DFT results

PET-MAD-S 1.6 (machine-learned potential) run on wurtzite AlAs [P6₃mc], uniaxial ε_[0001] = +2.4%, ε⊥ = 0 finished: strain-induced change in total energy = 5.777 meV atom⁻¹, σ (uniaxial, tension positive) = 3.344 GPa
HSE06+D3 run on ordered BeSe₀.₅S₀.₅ [Imma] finished: average distance from S to its 4 nearest neighbors = 2.107 Å
PET-MAD-S 1.6 (machine-learned potential) run on MgLa4Zn [P4/mmm] finished: formation energy = -0.14 eV atom⁻¹
HSE06 run on WS [I41md] finished: density of states within about 0.2 eV of the Fermi energy = 0.527 states/eV per atom, average electron speed at the Fermi level = 5.361 10⁵ m/s
r2SCAN run on Ag2InBiCl6 [R3], on the lattice of Na2InBiCl6 finished: static dielectric constant κ = 21.7
SCAN+rVV10 run on VNb₂W₃ [P4/mmm] finished: average volume per atom = 15.8 Å^3/atom
PBEsol run on KLiO [P4/nmm] finished: Poisson's ratio (Voigt–Reuss–Hill average) = 0.218, polycrystalline longitudinal elastic wave velocity vl = 5.140 km s⁻¹, vt (polycrystal) = 3.086 km s⁻¹, ΘD (elastic) = 432.7 K
WC run on Na2InScSeS3 [Pm] finished: calculated minimum vertical band gap = 1.226 eV
PET-OMAD-S (machine-learned potential) run on B₂NP [P3m1] finished: average volume per atom = 8.7 Å^3/atom
mBEEF run on NaCuF₂ [R3̄m] finished: calculated minimum vertical band gap = 3.111 eV
r2SCAN run on Al₃BN₄ [P4̄3m] (remark: without LO-TO splitting) finished: highest Γ-point phonon frequency = 786 cm-1
optB86b-vdW run on NbMnRu2 [P4/mmm] finished: calculated Eg = 0.00 eV
PBEsol run on ordered Ba₀.₅Ca₀.₅AgAs [P3̄m1], -1% (112̄0) biaxial strain finished: strain-induced change in total energy = 1.689 meV atom⁻¹, average in-plane stress (tensile positive) = -1.106 GPa
MS0 run on CsCl-type CoSi, -0.5% uniaxial strain parallel to [001] finished: density of states within about 0.2 eV of the Fermi energy = 0.125 states/eV per atom, spin polarization near the Fermi level = 42.69 %, largest atomic spin magnetic moment = 0.964 μ_B, strain-induced change in total energy = 0.178 meV atom⁻¹, σ (uniaxial, tension positive) = -1.194 GPa
HSE06+D3 run on epsilon-InSe [P6̄m2], +0.8% uniaxial strain parallel to [0001] finished: calculated Eg = 1.28 eV [measured: unstrained InSe (P-6m2): band gap 1.31 eV (4 K, near-band-edge photoluminescence peak)]
PBEsol run on Ni₆BSi₂ [P6̄2m] finished: room-temperature resistivity = 19.8 micro-ohm cm
PBEsol run on BaCd₂F₆ [Immm] finished: formation energy = -2.69 eV atom⁻¹
SCAN+rVV10 run on Sc₂Se₃ [Immm] finished: calculated minimum vertical band gap = 1.577 eV [measured: Sc2Se3 (Fddd): band gap 2.13 eV]
N12 run on Mg₄PdAg [P4/mmm] finished: c33 = 67.88 GPa, c44 = 59.09 GPa, Poisson's ratio (Voigt–Reuss–Hill average) = 0.293, polycrystalline longitudinal elastic wave velocity vl = 4.673 km s⁻¹, vt (polycrystal) = 2.527 km s⁻¹, ΘD (elastic) = 318.9 K
r2SCAN run on TeSe₃O₁₂ [P2], applied [001]–[010] shear of +4.5% finished: mean NN distance = 1.802 Å, minimum distance from Se to its nearest neighbors = 1.765 Å, distance from Se to its farthest first-shell neighbor = 1.892 Å
r2SCAN run on ordered Ba₀.₅Sr₀.₅WO₄ [I4̄] finished: average volume per atom = 15.8 Å^3/atom
PET-OMat-S (machine-learned potential) run on LaIrCu [P6̄m2] finished: average volume per atom = 21.2 Å^3/atom
LDA run on V₆Mo₃Ti₂Cr [Immm] (remark: doubtful: it includes the strain energy of another functional's geometry) finished: mixing enthalpy with respect to Fm3̄m V₂MoCr and Fm3̄m V₂MoTi = 3.986 meV atom⁻¹
HSE06+D3(BJ) run on BiSbS₃ [Pmn2₁] finished: calculated minimum vertical band gap = 1.924 eV